DFT results

Ca3Cu2Be2As4 [P-3m1] by r2SCAN+rVV10 -> volume per atom 19 Å³/atom
tetragonal LiBaN [P4<sub>2</sub>/mmc] by r²SCAN -> volume per atom 21 Å³/atom
hexagonal IrSn [P-62m] by r²SCAN -> volume per atom 20 Å³/atom; vs experimental value: IrSn (P63/mmc): volume 19.05 Å³/atom (diffraction)
cubic LiAuSb [F-43m] by r²SCAN -> volume per atom 21 Å³/atom
cubic YAu<sub>2</sub>Cd [Fm-3m] by r²SCAN -> volume per atom 21 Å³/atom
orthorhombic RbCaI<sub>3</sub> [Cmcm] by r²SCAN -> volume per atom 42 Å³/atom
trigonal Li<sub>2</sub>CuBr<sub>2</sub>Cl [P-3m1] by r2SCAN+rVV10 -> volume per atom 22 Å³/atom
CdSbS2Br [C2/m] by r2SCAN+D4 -> volume per atom 25 Å³/atom; vs experimental value: volume 24.56 Å³/atom (293 K, diffraction)